rutile IrO2 by DFT-PBEsol => volume 10 Å3/atom; vs measured: volume = 10.68 Å³/atom (diffraction)
alpha-CoSO4 by PBEsol+U => volume 11 Å3/atom; vs measured: CoSO4 (Pnma): volume = 11.45 Å³/atom (diffraction)
Nb2 O5 (No. 139) by HSEsol => calculated band gap 2.3 eV; vs measured: Nb2 O5 (amorphous): band gap = 3.4 eV
Ca2 F12 Ta1 Y1 (No. 21) by DFT (LDA) (remark: doubtful) => conduction-band effective mass 7.00 m_0
Zr3Si3N8 (R3), -3% biaxial strain in the (0001) plane by DFT-PBEsol => strain along the (0001) plane normal 1.744 %
K2PtCl4 (P4/mmm) by DFT-PBEsol => ΔH_f -1.4 eV per atom; vs measured: formation enthalpy = -254.7 kcal/mol (298 K)
Al1 O6 Sc1 Y2 (No. 187) by AM05 => hole effective mass (harmonic mean over directions) 1.411 m_0
Mo1 S6 Ta1 W1 (No. 156), -0.75% (0001) biaxial strain by r²SCAN+D3(BJ) => unit-cell parameter a 3.198 Å, unit-cell edge length c 18.36 Å, ρ 6.668 g/cm³, average distance from each atom to its closest neighbor 2.417 Å, min. W–1NN distance 2.409 Å, longest W bond length in the first coordination shell 2.410 Å
Nb1 P2 Ta1 (No. 25), applied [001]–[010] shear of +1.8% by rev-vdW-DF2 => density of states within about 0.2 eV of the Fermi energy 0.198 states/eV per atom, energy relative to the unstrained structure 3.144 meV per atom, shear stress component 3.497 GPa
Hg1 Se1 Te1 Zn1 (No. 160) by DFT-PBE => K_0 41 GPa
H4 Pb1 Sn1 (No. 129) by r²SCAN+rVV10 => ρ 6.926 g/cm³, average distance from each atom to its closest neighbor 2.111 Å, unit-cell parameter a 4.163 Å, unit-cell edge length c 9.131 Å, average first-shell bond length around the H site 2.506 Å
Nb2 O6 Pb1 Sr1 (No. 121) by DFT (r2SCAN) => ρ 7.241 g/cm³, average distance from each atom to its closest neighbor 2.166 Å, unit-cell parameter a 5.704 Å, unit-cell edge length c 8.129 Å, average nearest-neighbor distance at the 6-coordinate Nb site 2.030 Å
Cd1 Li2 P2 Zn1 (No. 115), +1% strain applied along the [100] axis by CHGNet 0.3.0 (machine-learned potential) => volume 17 Å3/atom
Heusler TiCo2Sn (Fm-3m), at 3 GPa by LAK (remark: doubtful: the average over energy may be far from the value at the Fermi level itself, and can even change the other way) => spin polarization near E_F 98.53 %
Ag2 S1 (No. 63), -1.6% (001) biaxial strain by HSE06@PBE => calculated band gap 2.2 eV; vs measured: unstrained Ag2 S1 (low-temperature monoclinic, P21/c): band gap = 1.0 eV (298 K)
Nb1 O8 Sc1 Si2 (No. 119) by DFT-PBE => ΔH_f -2.9 eV per atom